First-principles data

RbCoF6 [R-3m, #166] was studied in r²SCAN+rVV10, where its mean atomic volume equals 14 Å^3/atom.
FeCo2Sb [I4/mmm, #139] was studied in CHGNet 0.3.0 (machine-learned potential), where its mean atomic volume equals 13 Å^3/atom.
Within LDA, SrCaPt3Cu [R3m, #160] is found to have a mean atomic volume of 18 Å^3/atom.
Within PET-OMat-S (machine-learned potential), NbPd2 [Immm, #71] (-3% biaxial strain in the (100) plane) is found to have a mean atomic volume of 16 Å^3/atom.
Within r2SCAN, cubic ReO3 [Pm-3m, #221] is found to have a mean atomic volume of 13 Å^3/atom. In the lab, it shows a volume of 13.02 Å³/atom (diffraction).
Within r2SCAN, SrCaO2 [P4/nmm] (2 + 2 superlattice) is found to have a mean atomic volume of 16 Å^3/atom.
RhCu4 [I4/m, #87] was studied in HSE06, where its mean atomic volume equals 12 Å^3/atom.
BaAu4ZnIn [I-4m2, #119] was studied in r2SCAN, where its mean atomic volume equals 21 Å^3/atom.
Within AM05, BaRhInSn [R3m] is found to have a mean atomic volume of 28 Å^3/atom.
TlMnF6 [R-3] was studied in PBEsol (remark: doubtful: two programs disagree under PBEsol), where its mean atomic volume equals 15 Å^3/atom.
MgZnO2 [P4/nmm, #129] (-1.5% uniaxial strain along [100]) was studied in PET-OMAD-S (machine-learned potential), where its mean atomic volume equals 9 Å^3/atom.
CaTe [P63/mmc] (+1.5% uniaxial strain along [1-100]) was studied in LDA, where its mean atomic volume equals 31 Å^3/atom. As measured, unstrained CaTe (Fm-3m) has a volume of 31.93 Å³/atom (diffraction).
Y6MoO12 [R-3] (+3% uniaxial strain along [11-20]) was studied in PET-MAD-S 1.6 (machine-learned potential), where its mean atomic volume equals 14 Å^3/atom.
SrGe2S3 [P-3m1] was studied in optB88-vdW, where its mean atomic volume equals 23 Å^3/atom.
Within r2SCAN, Li2RhSb [F-43m] is found to have a mean atomic volume of 15 Å^3/atom.
Within LDA, LuOsH6 [R-3m] is found to have a mean atomic volume of 7 Å^3/atom.
Within r2SCAN, AlRuAs [P4/nmm] is found to have a mean atomic volume of 16 Å^3/atom.
Au2CdSnS4 [I-42m, #121] was studied in HSE06, where its mean atomic volume equals 24 Å^3/atom.
Within PBEsol, V2AuCu [P4mm] is found to have a mean atomic volume of 14 Å^3/atom.
BaSrZnGa [R3m] was studied in LDA, where its mean atomic volume equals 33 Å^3/atom.
ZnAlBO4 [I-4, #82] (-1.6% biaxial strain in the (001) plane) was studied in r2SCAN, where its mean atomic volume equals 10 Å^3/atom.
Within MS1, SrSnS2 [Pm] is found to have a mean atomic volume of 27 Å^3/atom.
Within GFN1-xTB (tight binding), rhombohedral WS2 (+3.6% uniaxial strain along [11-20]) (remark: doubtful: it relaxed to a cell whose proportions differ from the given one's by over 8%) is found to have a mean atomic volume of 17 Å^3/atom. In experiments on unstrained WS2 (R3m), the volume is 17.74 Å³/atom (diffraction).
SbFeO3 [Pm, #6] was studied in PBEsol (remark: not the ground state), where its mean atomic volume equals 13 Å^3/atom.
V4S3O3 [C2, #5] was studied in PBEsol, where its mean atomic volume equals 14 Å^3/atom.
Ga2AlBAs4 [P-42m] was studied in PBEsol, where its mean atomic volume equals 20 Å^3/atom.
Within PBEsol, In2GaAlSbP3 [Pm, #6] is found to have a mean atomic volume of 25 Å^3/atom.
half-Heusler CuMgBi (at 3 GPa) was studied in LDA, where its mean atomic volume equals 20 Å^3/atom.
NbVW2 [Fm-3m, #225] was studied in r2SCAN, where its mean atomic volume equals 16 Å^3/atom.
Within r2SCAN, HfScAu8Zn2 [P-1, #2] is found to have a mean atomic volume of 17 Å^3/atom.
Within r2SCAN, Li3TaO4 [I-42m, #121] is found to have a mean atomic volume of 11 Å^3/atom. When Li3TaO4 (C2/c) is measured, the volume is 9.43 Å³/atom (293 K, diffraction).
Within PBEsol, MgZnSe2 [P3m1, #156] (at 3 GPa) is found to have a mean atomic volume of 23 Å^3/atom.